{"formula": "Ti6SnBi2", "sg": "P-62m", "xc": "DFT-PBEsol", "B0 [GPa]": 111}
{"formula": "Ru3Co4Ga", "sg": "P4/mmm", "case": "on the lattice of Fe3Co4Ga", "xc": "DFT-PBEsol", "near-Fermi-level density of states (DOS, window half-width ≈ 0.2 eV) [states/eV per atom]": 1.405, "degree of spin polarisation around EF [%]": -28.17, "largest local spin magnetic moment μ_spin [μB]": 1.268, "magnetocrystalline anisotropy K per atom (K > 0 for an easy axis) [meV atom⁻¹]": 0.019, "K_MCA (> 0 for an easy axis) [MJ/m³]": 0.272, "orbital contribution to the magnetic moment of the most magnetic element [μB]": 0.058}
{"formula": "rhombohedral InGa₂Al₃P₆", "sg": "#146", "xc": "DFT-PBEsol", "remark": "without LO-TO splitting", "maximum zone-center phonon frequency (no LO-TO splitting) [1/cm]": 427}
{"formula": "orthorhombic GdIrC₂", "sg": "#62", "xc": "PBE+U", "magnetic moment per atom [μB per atom]": 1.75}
{"formula": "tetragonal UAsS", "sg": "#139", "xc": "DFT-HSE06", "magnetic moment per atom [μB per atom]": 0.92, "experimental value": "UAsS (P4/nmm): saturation moment per atom 0.39 μB (4.2 K, spontaneous moment from easy-axis magnetisation)"}
{"formula": "tetragonal Fe₃Pt₄Cu", "sg": "#123", "xc": "PBEsol+SOC", "theoretical band gap [eV]": 0.00}
{"formula": "monoclinic PdSe₅", "sg": "#12", "xc": "DFT-r2SCAN", "remark": "doubtful: it relaxed to a cell whose proportions differ from the given one's by over 8%", "formation enthalpy [eV atom⁻¹]": -0.11}
{"formula": "orthorhombic SrCaCuP₂", "sg": "#36", "xc": "DFT-HSE06", "theoretical band gap [eV]": 0.00}